triclinic CaTlSbBr₅Cl (P1) | DFT-PBEsol | polycrystalline longitudinal sound velocity 2.277 km s⁻¹ | aggregate shear-wave velocity V_S 1.106 km s⁻¹ | Debye temperature from elastic wave velocities 113.0 K
cubic LiTiPtAl (F4̄3m) | PET-OMat-S (machine-learned potential) | polycrystalline longitudinal sound velocity 5.491 km s⁻¹ | aggregate shear-wave velocity V_S 3.147 km s⁻¹ | Debye temperature from elastic wave velocities 427.2 K
triclinic ordered Sr₀.₅Ca₁.₅N₂H (P1) | DFT-PBEsol | polycrystalline longitudinal sound velocity 5.496 km s⁻¹ | aggregate shear-wave velocity V_S 3.080 km s⁻¹ | Debye temperature from elastic wave velocities 412.7 K
monoclinic ordered Sr₁.₅Ca₁.₅Ag₂Zn (C2/m) | DFT-PBEsol | polycrystalline longitudinal sound velocity 3.381 km s⁻¹ | aggregate shear-wave velocity V_S 1.811 km s⁻¹ | Debye temperature from elastic wave velocities 203.0 K
In6P5As (Pmm2) | DFT-PBEsol | polycrystalline longitudinal sound velocity 4.655 km s⁻¹ | aggregate shear-wave velocity V_S 2.523 km s⁻¹ | Debye temperature from elastic wave velocities 283.5 K
PdTe2 (Pa-3) | DFT (r2SCAN) | polycrystalline longitudinal sound velocity 3.640 km s⁻¹ | aggregate shear-wave velocity V_S 1.679 km s⁻¹ | Debye temperature from elastic wave velocities 193.3 K [lab value: PdTe2 (CdI2-type 1T, P-3m1): Debye temperature 207 K (single crystal, calorimetric, specific heat)]
monoclinic HfZr₅Ga₃N₃ (Cm) | DFT-PBEsol | polycrystalline longitudinal sound velocity 6.080 km s⁻¹ | aggregate shear-wave velocity V_S 3.570 km s⁻¹ | Debye temperature from elastic wave velocities 470.8 K
cubic Y₂CuGa (Fm3̄m) | PET-OMAD-S (machine-learned potential) | polycrystalline longitudinal sound velocity 4.262 km s⁻¹ | aggregate shear-wave velocity V_S 2.330 km s⁻¹ | Debye temperature from elastic wave velocities 279.3 K
orthorhombic NbV₅ (Cmmm) | DFT-PBEsol | polycrystalline longitudinal sound velocity 5.803 km s⁻¹ | aggregate shear-wave velocity V_S 2.201 km s⁻¹ | Debye temperature from elastic wave velocities 310.3 K
cubic Cs₂SiCl₆ (Fm3̄m) | PET-MAD-S 1.6 (machine-learned potential) | polycrystalline longitudinal sound velocity 2.597 km s⁻¹ | aggregate shear-wave velocity V_S 1.493 km s⁻¹ | Debye temperature from elastic wave velocities 158.5 K
orthorhombic ordered In₀.₅Al₀.₅P₀.₅Sb₀.₅ (Pmc2₁) | DFT-PBEsol | polycrystalline longitudinal sound velocity 4.654 km s⁻¹ | aggregate shear-wave velocity V_S 2.534 km s⁻¹ | Debye temperature from elastic wave velocities 281.2 K
orthorhombic ordered In₀.₄Ga₀.₆As₀.₂P₀.₈ (Imm2) | DFT-PBEsol | polycrystalline longitudinal sound velocity 5.227 km s⁻¹ | aggregate shear-wave velocity V_S 2.948 km s⁻¹ | Debye temperature from elastic wave velocities 345.2 K
cubic CoMgSb (F4̄3m) | MACE-MPA-0 (machine-learned potential) | polycrystalline longitudinal sound velocity 4.496 km s⁻¹ | aggregate shear-wave velocity V_S 2.436 km s⁻¹ | Debye temperature from elastic wave velocities 304.7 K
cubic TiTe₂ (Fd3̄m) | PET-OMAD-S (machine-learned potential) | polycrystalline longitudinal sound velocity 3.236 km s⁻¹ | aggregate shear-wave velocity V_S 1.702 km s⁻¹ | Debye temperature from elastic wave velocities 191.4 K
Sr2Ni2Si5Ge (Amm2) | DFT-PBEsol | polycrystalline longitudinal sound velocity 5.994 km s⁻¹ | aggregate shear-wave velocity V_S 3.495 km s⁻¹ | Debye temperature from elastic wave velocities 449.2 K
monoclinic K₂ZnCdSTe₂ (Cm) | DFT-PBEsol | polycrystalline longitudinal sound velocity 2.817 km s⁻¹ | aggregate shear-wave velocity V_S 1.478 km s⁻¹ | Debye temperature from elastic wave velocities 157.1 K
monoclinic Hf₂ZrSeS₅ (Cm) | DFT-PBEsol | polycrystalline longitudinal sound velocity 4.006 km s⁻¹ | aggregate shear-wave velocity V_S 2.393 km s⁻¹ | Debye temperature from elastic wave velocities 279.7 K
orthorhombic Cr₅Pt (Cmmm) | DFT (r2SCAN) (remark: doubtful) | polycrystalline longitudinal sound velocity 5.202 km s⁻¹ | aggregate shear-wave velocity V_S 3.106 km s⁻¹ | Debye temperature from elastic wave velocities 426.1 K
orthorhombic ordered Al₀.₂₅In₀.₂₅Ga₀.₅As₀.₇₅Sb₀.₂₅ (Amm2) | PET-OMat-S+D3(BJ) (machine-learned potential) | polycrystalline longitudinal sound velocity 4.402 km s⁻¹ | aggregate shear-wave velocity V_S 2.459 km s⁻¹ | Debye temperature from elastic wave velocities 276.1 K
Mg2CdZnS4 (P-42m) | DFT (LDA) | polycrystalline longitudinal sound velocity 5.326 km s⁻¹ | aggregate shear-wave velocity V_S 2.518 km s⁻¹ | Debye temperature from elastic wave velocities 303.6 K
cubic Hf₃TiN (Pm3̄m) | SevenNet-0 (machine-learned potential) | polycrystalline longitudinal sound velocity 4.660 km s⁻¹ | aggregate shear-wave velocity V_S 2.105 km s⁻¹ | Debye temperature from elastic wave velocities 269.4 K
cubic ScPdCuZn (F4̄3m) | MACE-MPA-0 (machine-learned potential) | polycrystalline longitudinal sound velocity 4.080 km s⁻¹ | aggregate shear-wave velocity V_S 1.678 km s⁻¹ | Debye temperature from elastic wave velocities 225.5 K
spinel ZnSc₂O₄ | rigid-ion Morse (force field) | polycrystalline longitudinal sound velocity 7.820 km s⁻¹ | aggregate shear-wave velocity V_S 4.154 km s⁻¹ | Debye temperature from elastic wave velocities 606.3 K
rhombohedral Mo₃As₂P (R32) | DFT (r2SCAN) | polycrystalline longitudinal sound velocity 6.675 km s⁻¹ | aggregate shear-wave velocity V_S 3.849 km s⁻¹ | Debye temperature from elastic wave velocities 509.4 K